Computed values

HfGeSi4N8 (space group Pm), -2.4% (001) biaxial strain by SevenNet-l3i5 (machine-learned potential) => energy relative to the unstrained structure 13.57 meV/atom, average in-plane stress (tensile positive) -7.736 GPa
AgScS2 (space group R3m) by PET-OMat-S (machine-learned potential) (remark: without LO-TO splitting) => highest-frequency Γ mode without LO–TO splitting 353 cm⁻¹
TaWS2Se2 (space group P3m1), +2.4% (0001) biaxial strain by DFT-PBE => calculated bandgap 0.00 eV
B2 CoFe (space group Pm-3m), [110] axis strained uniaxially by -3% by DFT-PBEsol => magnetic moment per atom 2.21 μB per atom [observed: unstrained CoFe (ordered CsCl type, Pm-3m): saturation moment per atom = 2.5 μB (298 K, atomically ordered, approximate value)]
Hf2ZrNbS8 (space group P-3m1), -3% biaxial strain in the (0001) plane by PBE+D3(BJ) => lattice parameter along the a axis 3.434 Å, lattice parameter c 23.13 Å, ρ_calc 5.605 g/cm^3, ⟨dNN⟩ 2.503 Å, distance from zirconium to the closest atom in its first coordination shell 2.519 Å, longest center-to-vertex distance in the Zr coordination polyhedron 2.519 Å
MgCdNF (space group P3m1) by DFT-PBEsol => lattice parameter along the a axis 3.509 Å, lattice parameter c 5.735 Å, ρ_calc 4.608 g/cm^3, ⟨dNN⟩ 2.046 Å, distance from nitrogen to the closest atom in its first coordination shell 2.062 Å, longest center-to-vertex distance in the N coordination polyhedron 2.066 Å
CdI2-type iron diiodide, +3% (0001) biaxial strain by rev-vdW-DF2 => mean atomic volume 31.2 Å³ per atom
Pd3Ni3GeSi2 (space group P-6) by DFT (LDA) => density of states N(E) averaged over approximately EF ± 0.2 eV 0.249 states/eV per atom
CoCuAl2 (space group P4/mmm) by DFT-PBEsol => mean atomic volume 12.0 Å³ per atom
TiReSe4 (space group P-6m2) by DFT (LDA) (remark: doubtful: it includes the strain energy of another functional's geometry) => ΔHf -0.60 eV/atom
Mo2STe3 (space group Imm2), -1% biaxial strain in the (010) plane by DFT-HSE06 => calculated lowest direct bandgap 1.112 eV
molybdenum monocarbide (MoC) (space group P63/mmc), under 10 GPa pressure by DFT-PBE => density of states N(E) averaged over approximately EF ± 0.2 eV 0.377 states/eV per atom, ⟨vF⟩ 3.600 10⁵ m/s
TiHfO4 (space group Cmmm), +0.8% biaxial strain in the (001) plane by GLLB-SC => average electron effective mass 1.20 mₑ
ZrAsBr, two-dimensional crystal, +1.2% in-plane uniaxial strain perpendicular to the shortest lattice vector by PW91 (remark: doubtful) => E_vac − E_CBM 3.59 eV
PtNiGeSi (space group Pmn21), -1.2% (001) biaxial strain by PET-OMat-S (machine-learned potential) => mean atomic volume 14.4 Å³ per atom
Mo (space group Im-3m), at 6 GPa by DFT-PBE => mean atomic volume 15.5 Å³ per atom [observed: Mo (Im-3m) at ambient pressure: volume = 15.59 Å³/atom (diffraction)]